BaZnAs2O7 (P21/c): calculated and measured properties

Volume. Calculations give 14.67 Å³/atom with DFT-r2SCAN. In the lab it is 14.57 Å³/atom (293 K, diffraction).